{"compound": "trigonal tellurium", "space_group": "P3121, no. 152", "measured": "bulk modulus = 23.3 GPa (298 K)", "method": "DFT-PBEsol", "bulk modulus [GPa]": 37}
{"compound": "PdCo8Fe3", "space_group": "P2/m, no. 10", "system": "+1% (010) biaxial strain", "method": "DFT-PBEsol", "net magnetic moment μ [Bohr magnetons per atom]": 1.73}
{"compound": "TaBiBa2O6", "space_group": "I4/m, no. 87", "measured": "TaBiBa2O6 (R-3): band gap = 3.2 eV (film, 40 nm, optical absorption)", "method": "HSE06@PBE", "calculated band gap [eV]": 3.94}
{"compound": "Na2KPS4", "space_group": "I-42m, no. 121", "method": "DFT-PBE", "static ε_r": 8.0}
{"compound": "ordered In0.625Al0.375P", "space_group": "R3m, no. 160", "system": "R3m configuration, 25% heteroatomic pairs", "method": "DFT-PBEsol", "formation energy from the elements [eV per atom]": -0.32}
{"compound": "SnGaScMgN4", "space_group": "Pm, no. 6", "system": "+3.6% (100) biaxial strain", "method": "GW (G₀W₀@PBE)", "calculated minimum direct band gap [eV]": 1.742}
{"compound": "rubidium auride (RbAu)", "space_group": "Pm-3m, no. 221", "measured": "volume = 34.41 Å³/atom (293 K, diffraction)", "method": "DFT-r2SCAN", "volume [Å3/atom]": 34.5}
{"compound": "ZrSnSi2O8", "space_group": "Immm", "system": "-1.5% biaxial strain in the (001) plane", "method": "PW91", "calculated band gap [eV]": 2.81}
{"compound": "GaIn2Sb3", "space_group": "P3m1, no. 156", "system": "under uniaxial strain of -2% in the [0001] direction", "method": "DFT-PBEsol", "lattice parameter along the a axis [Å]": 4.540, "cell parameter along the c axis [Å]": 10.86, "theoretical density [g/cc]": 5.695, "mean NN distance [Å]": 2.725, "d_min(In–first shell) [Å]": 2.786, "longest In–X distance (X = first-shell neighbor) [Å]": 2.798}
{"compound": "Si2GeO6", "space_group": "C222", "method": "DFT-PBEsol", "volume [Å3/atom]": 14.7}
{"compound": "Cd2YNbO6", "space_group": "Fm-3m", "method": "DFT-PBEsol", "remark": "without LO-TO splitting", "ω_max(Γ) [1/cm]": 886}
{"compound": "GaAl2InN3Sb", "space_group": "P1, no. 1", "method": "SevenNet-l3i5 (machine-learned potential)", "remark": "without LO-TO splitting", "ω_max(Γ) [1/cm]": 692}
{"compound": "rock-salt LiBr", "space_group": "Fm-3m", "system": "at 1.5 GPa", "method": "TPSS", "effective mass of electrons [m0]": 0.34}
{"compound": "Sb7GaAs8", "space_group": "Pm", "method": "DFT-r2SCAN", "remark": "doubtful: it includes the strain energy of another functional's geometry", "formation energy from the elements [eV per atom]": 0.02}
{"compound": "trinickel tetrasulfide (Ni3S4)", "space_group": "Fd-3m, no. 227", "measured": "formation enthalpy = -301.2 kJ/mol, or -0.446 eV/atom (298 K)", "method": "PET-OMat-S (machine-learned potential)", "formation energy from the elements [eV per atom]": -0.39}
{"compound": "Co3Ni11As4P3", "space_group": "P-6", "method": "DFT-PBE", "volume [Å3/atom]": 12.0}